{"compound": "CuAl2-type Zr₂Ni", "experimental value": "longitudinal speed of sound = 4.3 km/s (tetragonal CuAl2-type, 300 K, ultrasonic sound velocity), transverse speed of sound = 1.801 km/s (tetragonal CuAl2-type, 300 K, ultrasonic sound velocity), Debye temperature = 228 K (polycrystal, 295 K, from elastic constants, from measured room-temperature speeds of sound)", "method": "DFT (LDA)", "longitudinal speed of sound [km/s]": 4.73, "transverse speed of sound [km/s]": 1.84, "Debye temperature [K]": 237}